ZrTa₂TiSi₄ (Pmmm), at 6 GPa / DFT-PBEsol / volume 15.0 Å³ per atom
KPb₂PCl₂ (P6̄m2), at 6 GPa / PBE+D3(BJ) / volume 25.3 Å³ per atom
In₆PAs₄Sb (R3), +1% uniaxial strain along [1-100] / DFT-PBE / volume 30.2 Å³ per atom
InGaAl2N4 (P3m1) / DFT-PBEsol / volume 11.9 Å³ per atom
CSi₁₁ (P3m1) / MACE-MPA-0 (machine-learned potential) / volume 18.9 Å³ per atom
ZrFeH₂ (Cmmm) / DFT-PBEsol / volume 8.6 Å³ per atom
Co₂ZrSn₂ (I4/mmm) / MACE-MPA-0 (machine-learned potential) / volume 18.2 Å³ per atom
Pb2FeTaO6 (Pmm2) / PET-OMat-S (machine-learned potential) (remark: not the ground state) / volume 13.4 Å³ per atom
Fe₄Co (R3̄m), -3.6% biaxial strain in the (0001) plane / PET-MAD-S 1.6 (machine-learned potential) / volume 9.3 Å³ per atom
FeCoNi (P2/m), -0.8% uniaxial strain along [001] / DFT-PBE / volume 11.1 Å³ per atom
W₄S₇Se (P3m1), -1% biaxial strain in the (0001) plane / PBE+D3(BJ) / volume 17.4 Å³ per atom
Fe2BSb (P21) / DFT-PBE / volume 13.9 Å³ per atom
FeAu₇ (Fm3̄m) / DFT-PBEsol (remark: not the ground state) / volume 16.6 Å³ per atom
Ga₃AlN₄ (P3m1) / DFT-PBE / volume 11.8 Å³ per atom
Y₂AsPS₈ (I4̄m2) / vdW-DF-cx / volume 24.0 Å³ per atom
GdCuSb₂ (P4/nmm), -1.5% biaxial strain in the (100) plane / CHGNet 0.3.0 (machine-learned potential) / volume 23.1 Å³ per atom
In₄Ga₃P₆As (R3m) / DFT-PBE / volume 24.9 Å³ per atom
Se (P3₁21), +1% uniaxial strain along [11-20] / PET-OMAD-S+D3(BJ) (machine-learned potential) / volume 22.4 Å³ per atom [observed: unstrained Se (P3121): volume 27.26 Å³/atom (diffraction)]
Pd₂HgAg (C2/m) / PET-OMat-S (machine-learned potential) / volume 17.3 Å³ per atom
Ga₆NP₅ (C222) / DFT-PBE / volume 19.1 Å³ per atom
rutile TaO₂ (P4₂/mnm), +0.5% biaxial strain in the (001) plane / DFT-PBE / volume 12.1 Å³ per atom [observed: unstrained TaO2 (I41/a): volume 11.31 Å³/atom (diffraction)]
PtSiCSn (P3m1), +0.75% biaxial strain in the (0001) plane / optB88-vdW / volume 17.1 Å³ per atom
GeBiSbSe₄ (R3m) / DFT (LDA) / volume 25.4 Å³ per atom
RuNiAl2 (P4/mmm), +1.6% uniaxial strain along [001] / RPBE / volume 13.3 Å³ per atom
Cs₃BiSbBr₉ (P3m1) / PET-OMat-S (machine-learned potential) / volume 41.8 Å³ per atom
SnSe (Pnma) / DFT-PBEsol / volume 25.7 Å³ per atom [observed: SnSe (Fm-3m): volume 27.27 Å³/atom (diffraction)]
Bi₂RuFeO₆ (R3), +1.6% biaxial strain in the (0001) plane / MACE-MPA-0 (machine-learned potential) / volume 13.3 Å³ per atom
SiGe₃ (P6̄m2), -1% uniaxial strain along [1-100] / AM05 / volume 22.2 Å³ per atom
ZnCuS₂ (P4/nmm), at 2 GPa / r²SCAN+rVV10 / volume 18.3 Å³ per atom
TiO₂ (C2/c) / PET-MAD-S 1.6 (machine-learned potential) / volume 16.1 Å³ per atom [observed: TiO2 (P42/mnm): volume 10.38 Å³/atom (diffraction)]
In₂GaAlO₆ (Cm) / SevenNet-0 (machine-learned potential) / volume 12.3 Å³ per atom
Cd₃SSe₂ (I4̄m2) / MACE-MPA-0 (machine-learned potential) / volume 28.9 Å³ per atom